r2SCAN predicts that TaNbPd6 (space group P-6m2) (+2% biaxial strain in the (11-20) plane) has a volume of 16 Å3/atom.
HSE06 predicts that brownmillerite Sr2In2O5 (space group #46) has a volume of 16 Å3/atom. In the lab, Sr2In2O5 (Ima2) shows a volume of 15.46 Å³/atom (diffraction).
optPBE-vdW gives A15 Cr3Pt a volume of 13 Å3/atom. As measured, Cr3Pt (Pm-3n) has a volume of 13.03 Å³/atom (diffraction).
r2SCAN predicts that U3Si (space group I4/mcm) (+1.2% biaxial strain in the (100) plane) has a volume of 19 Å3/atom. When unstrained U3Si (I4/mcm) is measured, the volume is 19.77 Å³/atom (diffraction).
PBEsol gives tetragonal Ba2Sr2Zn (space group #139) (uniaxial strain ε = +1.5% along [100]) a volume of 45 Å3/atom.
HSE06 gives monoclinic Zr4PSe5 (space group #12) ((001) biaxial strain, ε = +2.4%) a volume of 24 Å3/atom.
PBEsol predicts that Sc2TaN3O (space group Immm) has a volume of 12 Å3/atom.
PBEsol predicts that rhombohedral Ti3Nb4N7 (space group #166) (at p = 6 GPa) has a volume of 10 Å3/atom.